Task: estimate the DFT (PBE) result for TaCu [R3̄m].
Answer: V/N 15.5 Å³/atom

Task: estimate the DFT (PBEsol) result for GeSi₂ [Cm].
Answer: theoretical VBM–CBM gap 0.42 eV

Task: estimate the DFT (PBEsol) result for VNbSiN [R3m].
Answer: density of states within about 0.2 eV of the Fermi energy 0.905 states/eV per atom and average electron speed at the Fermi level 3.089 10⁵ m/s

Q: What does DFT (r2SCAN) give for ordered Sn₀.₅Ge₀.₅O₂ [Cmmm]?
A: The lattice parameter along the a axis is 6.437 Å, the unit-cell parameter b is 6.551 Å, the c-axis length is 3.050 Å, the crystallographic density D_x is 6.593 g/cm³ and the mean distance to the closest neighbouring atom is 1.924 Å.

Task: estimate the DFT (PBEsol) result for VMo₄Si₁₀ [I4/mmm] (under uniaxial strain of -0.8% in the [001] direction).
Answer: lattice parameter along the a axis 3.180 Å, c-axis length 38.78 Å, crystallographic density D_x 6.058 g/cm³, mean distance to the closest neighbouring atom 2.557 Å, shortest V–X distance (X in the first shell) 2.532 Å and maximum first-shell bond length around vanadium 2.564 Å

Q: What does PW91 give for delafossite PdCoO2 [R-3m] (-1.5% uniaxial strain along [11-20], other dimensions held) (remark: doubtful)?
A: The density of states within about 0.2 eV of the Fermi energy is 0.177 states/eV per atom.

Task: estimate the DFT (PBEsol) result for In₄NAs₃ [Amm2].
Answer: crystallographic density D_x 5.897 g/cm³, mean distance to the closest neighbouring atom 2.404 Å, lattice parameter along the a axis 4.086 Å, unit-cell parameter b 8.259 Å, c-axis length 11.65 Å and ⟨d⟩ from the N site to its 4 NNs 2.282 Å

Task: estimate the DFT (PBE) result for TiMn₂ [P6₃/mmc].
Answer: density of states within about 0.4 eV of the Fermi energy 1.287 states/eV per atom

Task: estimate the DFT (PBEsol) result for HfZrSiO6 [P3m1].
Answer: V/N 9.8 Å³/atom

Q: What does MACE-MPA-0 (machine-learned potential) give for Mo₃Fe₃N [Fd3̄m] (remark: not the ground state)?
A: The V/N is 12.0 Å³/atom.

Q: What does DFT (PBEsol) give for NaNbN₂ [R3̄m]?
A: The V/N is 11.8 Å³/atom.

Task: estimate the DFT (PBEsol) result for Y6ScInN8 [R-3m] (-1% biaxial strain in the (10-10) plane).
Answer: lattice parameter along the a axis 3.401 Å, c-axis length 65.08 Å, crystallographic density D_x 6.202 g/cm³, mean distance to the closest neighbouring atom 2.363 Å, shortest Y–X distance (X in the first shell) 2.356 Å and maximum first-shell bond length around yttrium 2.423 Å

Q: What does DFT (PBE) give for a two-dimensional crystal of Ga₄Te₂SeS (uniaxial strain ε_xx = -2%, x ∥ shortest lattice vector) (remark: doubtful)?
A: The ionization potential (IP) is 5.32 eV.

Task: estimate the rigid-ion Morse (force field) result for SnSi3O8 [Pmmm] (-2% biaxial strain in the (001) plane).
Answer: strain energy 16.74 meV per atom and average of the two in-plane principal stresses (tension taken as positive) -15.11 GPa

Q: What does hybrid DFT (HSE06) give for SnZnO₂ [P6̄m2]?
A: The theoretical VBM–CBM gap is 0.00 eV.

Q: What does DFT (PBE) give for ScN [P6₃mc] (lattice fixed to that of GaN)?
A: The lowest zone-center optical phonon frequency (negative if imaginary) is 129.9 cm^-1, the average high-frequency dielectric constant is 6.724, the polarization-averaged long-wavelength refractive index is 2.593 and the Δn (n_e − n_o) is 0.054.
As measured, ScN (Fm-3m) has an electronic permittivity of 8.3 (film, spectroscopic ellipsometry). As measured, unstrained ScN (Fm-3m) has a refractive index of 2.46.

Q: What does DFT (r2SCAN) give for K₃TaV₂O₉ [P4/mmm]?
A: The formation energy per atom is -2.53 eV/atom.

Task: estimate the RPBE result for rock salt BaTe [Fm3̄m].
Answer: V/N 46.3 Å³/atom
Experiment gives BaTe (Fm-3m) a volume of 42.62 Å³/atom (diffraction).

Q: What does DFT (PBE) give for Pd₃Fe [Fm3̄m]?
A: The V/N is 14.9 Å³/atom.

Task: estimate the DFT (PBEsol) result for Ba₂FeTaO₆ [P4/mmm] (remark: not the ground state).
Answer: density of states within about 0.2 eV of the Fermi energy 0.234 states/eV per atom, spin polarization near the Fermi level -56.08 % and highest spin moment of any atom 3.495 Bohr magnetons

Task: estimate the WC result for Na2S [P63/mmc].
Answer: m_e* 0.23 m₀

Task: estimate the TPSS result for Mg₂GeSiO₆ [Cc] (+3.6% [010] uniaxial strain, lateral dimensions fixed).
Answer: m_e* 0.44 m₀

Task: estimate the DFT (PBE) result for SnGe3O8 [C2] (on the lattice of SnSi3O8).
Answer: theoretical min. direct gap 2.566 eV

Q: What does DFT-LDA give for rhombohedral Sb (-2.4% (0001) biaxial strain)?
A: The V/N is 28.6 Å³/atom.
Measurements on unstrained Sb (R-3m) find a volume of 30.21 Å³/atom (299 K, diffraction).